[HSE06] SrOsCdH₆ (F-43m): calculated minimum direct energy gap = 3.99 eV
[r2SCAN+rVV10] Ba₃PbSe₄ (Pm-3m): net magnetization = 0.00 Bohr magnetons per atom
[linear response in PBEsol] SrAl₃Si (P4/mmm): electron-phonon coupling constant = 0.56
[DD-r2SCANH with spin-orbit coupling] Cu₂MgGeSe₄ (Pc): calculated energy band gap = 1.26 eV
[r2SCAN] SrPt2Cd2 (P4/mmm): ρph(300 K) along the best-conducting direction (r2SCAN) = 10.83 μΩ·cm, maximum-to-minimum directional resistivity ratio from the r²SCAN functional = 1.11, phonon-limited resistivity at 77 K from the Ziman formula (r2SCAN) = 2.39 μΩ·cm, r2SCAN phonon-limited TCR at room temperature = 0.343 % per K, τ_Drude(300 K) = 17.4 fs, ħω_p (r²SCAN) = 5.01 eV
[r2SCAN+rVV10] Zr₂CS MAX phase: formation energy from the elements = -1.59 eV per atom
[r2SCAN] Pd₂Te (P4/nmm): average volume per atom = 18.6 Å^3/atom
[r2SCAN] Hf2CoCuSn2 (P-4m2): net magnetization = 0.00 Bohr magnetons per atom
[r2SCAN] cubic perovskite CsCaBr₃: net magnetization = 0.00 Bohr magnetons per atom
[r2SCAN] Ca₃Ni₂ (I4/mmm): formation energy from the elements = 0.17 eV per atom
[PBEsol] Sc₃SnN (Pm-3m): logarithmic average phonon frequency ω_log = 24.9 meV, λL (clean limit) = 65 nm, ξ_clean = 1928 nm, product λ⟨ω²⟩ of EPC constant and mean square phonon frequency = 336 meV²
[r2SCAN+rVV10] K₂S₃ (Cmc2₁): average volume per atom = 26.3 Å^3/atom [expt.: volume 27.08 Å³/atom (diffraction)]
[r2SCAN] BaMg₄Si₂ (P4₂/mnm): formation energy from the elements = -0.25 eV per atom
[r2SCAN] HfNF (Pmmn): ε∞ = 5.03
[r2SCAN+rVV10] Ca₂Sn₃Te₅ (I4/mmm), gap: own, wavelength: 589, thickness: 500: calculated absorption onset offset E_onset − Eg = 0.03 eV, calculated Kane energy at the minimum direct band gap = 2.29 eV, polarization-dependent absorption edge shift = 0.30 eV, photovoltaic efficiency limit for an absorber thickness of 500 nm = 17.0 %, double refraction for 589 nm light = 3.329
[r2SCAN+rVV10] double perovskite Cs₂NaErCl₆: average volume per atom = 29.6 Å^3/atom
[HSE06] LiTaO₂ (P6₃/mmc): signed distance to the hull of all other phases (positive above) = -33 meV/atom
[phonons alone in r2SCAN, at 300 K] YbAuSi (Imm2): electron λ_mfp (300 K, r2SCAN) = 9.9 nm
[r2SCAN] Na₂CeP₂ (P-3m1): average volume per atom = 23.8 Å^3/atom
[r2SCAN] KCu₃Se₂ (P-3m1): formation energy from the elements = -0.50 eV per atom
[r2SCAN, from the optical spectrum] LiSr2Mg3 (P63/mmc): conduction-electron plasma energy = 3.92 eV
[HSE06] CuGe₂P₃ (Imm2): net magnetization = 0.00 Bohr magnetons per atom
[r2SCAN+rVV10] AcOCl (P4/nmm): net magnetization = 0.00 Bohr magnetons per atom
[r2SCAN+rVV10] Mg₃Si₆P₈ (P4₃32): lowest optical phonon frequency at Γ = 82 cm⁻¹, maximum phonon frequency ω_max at Γ (with NAC) = 529 cm⁻¹